O9Sc4Sr3 in R3, no. 146 by r²SCANh -> formation energy -3.54 eV/atom
Lu8Y7MoO18(O2)7 in Cm by r2SCAN -> formation energy -3.10 eV/atom
Al3Hf2V in R-3m, no. 166 by r2SCAN -> formation energy -0.49 eV/atom
Tl2Se5 in C2/m by r²SCAN+rVV10 -> formation energy -0.19 eV/atom
CoO3Ti in R3c, no. 161 by r2SCAN -> formation energy -2.45 eV/atom; vs lab value: CoO3Ti (trigonal, R-3): formation enthalpy = -1207.5 kJ/mol (298 K)
Er2ZnS4 in Pnma by r²SCAN+rVV10 -> formation energy -1.99 eV/atom
FeSi-type GaPd by r2SCAN -> formation energy -0.65 eV/atom; vs lab value: formation enthalpy = -143.2 kJ/mol (powder, direct synthesis calorimetry)
As16GaMg8Sn7 in I-4, no. 82 by HSEsol -> formation energy -0.36 eV/atom
Al2GeTe in R-3m, no. 166 by r²SCAN+rVV10 -> formation energy -0.22 eV/atom
FeMn4Si3 in P-31m, no. 162 by r2SCAN -> formation energy -0.38 eV/atom
As2Cr3O2Sr2 in I4/mmm, no. 139 by r2SCAN -> formation energy -1.56 eV/atom
AgBiOS in P4/nmm, no. 129 by r²SCAN+rVV10 -> formation energy -0.75 eV/atom